Simulation summary

## NaInSe2 in R-3m, (11-20) surface, 5.9 Å film
MACE-MPA-0 (machine-learned potential) results
surface energy σ: 0.41 J m-2

## TiNiGa(10-10) slab in P-62m, film thickness 17.4 Å
PW91 results
work function Φ: 3.90 eV

## GeCu2O4(101) slab in I-42m, film thickness 4.1 Å
MACE-MPA-0 (machine-learned potential) results
surface energy σ: 0.44 J m-2

## AlInB10As12 in Cm
GGA-PBEsol results
ρ: 5.170 g/cm3
average nearest-neighbour interatomic distance: 2.102 Å
unit-cell edge length a: 12.26 Å
lattice constant b: 6.958 Å
unit-cell parameter c: 10.56 Å
lattice angle β of the conventional cell: 125.0 deg

## HfPtSe2Te2 in P3m1
optB88-vdW results
DOS within ~0.4 eV of EF: 0.172 states/eV per atom

## VAlO3 in R-3, (0001) surface, 9.1 Å film
GGA-PBEsol results
DOS within ~0.2 eV of EF: 0.752 states/eV per atom
spin polarisation near the Fermi level: 99.64 %
largest atomic spin magnetic moment: 1.298 μ_B

## ScAlN2(11-20) slab in R-3m, film thickness 6.1 Å
GGA-PBEsol results
theoretical bandgap energy: 1.19 eV

## Cd6SSe3Te2 in P3m1, neutral Se-on-Cd antisite (site 1 of 6), 36-atom cell, from the pure elements
r²SCAN results
energy of formation: 3.70 eV

## Zr3O in P6322, neutral O interstitial, 24-atom cell, O-rich
LDA results
remark: doubtful: it includes the strain energy of another functional's geometry
energy of formation: -6.44 eV

## MgCd2Zn3O6 in C2
r²SCAN results
theoretical largest gap near EF: 0.983 eV
theoretical occupied-unoccupied gap: 0.983 eV

## TiSiN2O in Cc, neutral point defect V_Si, 30-atom cell, chemical potentials of the pure elements
SCAN results
remark: doubtful: it includes the strain energy of another functional's geometry
energy of formation: 10.84 eV

## half-Heusler NbRuSb(110) slab, film thickness 6.6 Å
GGA-PBE results
surface energy σ: 1.82 J m-2

## Pd3Ga7 in Im-3m, neutral Ga vacancy (4-fold site), 40-atom cell
r²SCAN results
mean outward relaxation of the nearest neighbours around the defect: 0.070 Å
maximum change in position of a host atom: 0.295 Å

## Cd2SSe(11-20) slab in R-3m, film thickness 5.9 Å
GGA-PBE results
remark: doubtful
DOS within ~0.2 eV of EF: 0.391 states/eV per atom

## MgFeF4(010) slab in Cmmm, film thickness 3.4 Å
GGA-PBEsol results
average nearest-neighbour interatomic distance: 1.966 Å
distance between the top and bottom atomic planes of the slab: 2.635 Å
minimum nearest-neighbour distance: 1.925 Å

## Sn4S5Te3 in R3m
MACE-MPA-0 (machine-learned potential) results
incompressibility: 28 GPa

## Mg3ZnGe2O8 in P-3m1
GGA-PBEsol results
E_form: -2.16 eV atom⁻¹

## NaNO2(010) slab in Imm2, film thickness 11.0 Å
GGA-PBE results
average nearest-neighbour interatomic distance: 1.556 Å
distance between the top and bottom atomic planes of the slab: 10.30 Å
minimum nearest-neighbour distance: 1.249 Å

## GeSi2N4 in Imma, In substituting for Ge, 1 in 4
GGA-PBE results
unit-cell edge length a: 5.694 Å
lattice constant b: 5.691 Å
unit-cell parameter c: 8.049 Å
mean distance between the dopant and its 6 nearest neighbours: 2.136 Å
change in average atomic volume: 3.217 %

## Zn5SSe2Te2 in R3m
SevenNet-0+D3(BJ) (machine-learned potential) results
G_VRH: 18.32 GPa
isotropic Young's modulus in the Voigt–Reuss–Hill (VRH) scheme: 49.94 GPa
elastic stiffness c11: 91.25 GPa
elastic stiffness c12: 50.11 GPa
elastic stiffness c13: 41.74 GPa
elastic stiffness c33: 97.74 GPa

## IrCo6 in R-3
GGA-PBEsol results
remark: without LO-TO splitting
ω_max(Γ): 251 cm⁻¹

## rock-salt LiCl in Fm-3m, point defect Pb_Li, on 1 of 16 sublattice sites
GGA-PBEsol results
net magnetic moment of the simulation cell (spin only): 1 μ_B
largest atomic spin magnetic moment: 0.227 μ_B

## Cs4HfZrI8Br4 in C2/m
GGA-PBEsol results
remark: doubtful
reciprocal of the direction-averaged inverse hole effective mass: 0.755 m_0

## CuAl3 in P-3m1
SevenNet-0 (machine-learned potential) results
remark: doubtful: it relaxed to a cell whose proportions differ from the given one's by over 8%
E_form: -0.06 eV atom⁻¹

## InGaN2 in Cm, (010) surface, 8.4 Å film
PBE0@PBE results
theoretical bandgap energy: 2.41 eV
lab value: In0.5Ga0.5N (alloy, wurtzite, P63mc): band gap = 1.75 eV (film, 295 K, optical absorption)

## Ge3SiO8 in P2, Bi substituting for Ge (site 1 of 3), 1 in 6
GGA-PBEsol results
remark: doubtful
net magnetic moment of the simulation cell (spin only): 0.254 μ_B
largest atomic spin magnetic moment: 0.059 μ_B

## AlInNAs in P3m1
GGA-PBE results
remark: doubtful: the cell and its end members may not have kept one structure
mixing enthalpy with respect to P3m1 Al2NAs and P3m1 In2NAs: -72.35 meV per atom

## WMo2 in Fmmm, (001) surface, 20.2 Å film
GGA-PBE results
average nearest-neighbour interatomic distance: 2.711 Å
distance between the top and bottom atomic planes of the slab: 17.78 Å
minimum nearest-neighbour distance: 2.670 Å

## InVC2 in R3m
HSE results
theoretical largest gap near EF: 1.238 eV
theoretical occupied-unoccupied gap: 1.238 eV

## Mg3CdO4(010) slab in C2/m, film thickness 4.6 Å
GGA-PBEsol results
remark: doubtful: it includes the strain energy of another functional's geometry
surface energy σ: 2.23 J m-2

## Al5P4As(100) slab in I-4, film thickness 8.8 Å
revPBE results
remark: doubtful: it includes the strain energy of another functional's geometry
surface energy σ: 1.34 J m-2

## Co4GeSi3 in R3, neutral point defect V_Co (next to 6 Co, 1 Ge and 6 Si), 32-atom cell, chemical potentials of the pure elements
GGA-PBEsol results
energy of formation: 1.58 eV